Computed values

compound & symmetry & system & functional & calculated VBM–CBM gap [eV] & experimental value \\
\hline
NaAgO & Cmme & - & TASK & 1.99 & - \\
scheelite-type CaWO$_{4}$ & - & biaxial ε$_{∥}$ = +0.75%, (001) plane & RS-DDH & 6.71 & - \\
SbGaO$_{3}$ & Pcca & - & HSE06 & 2.71 & - \\
SrZnO2 & Pnma & at 8 GPa & HSE06 & 4.07 & SrZnO2 (Pnma): band gap = 3.95 eV (nanostructure, optical absorption edge) \\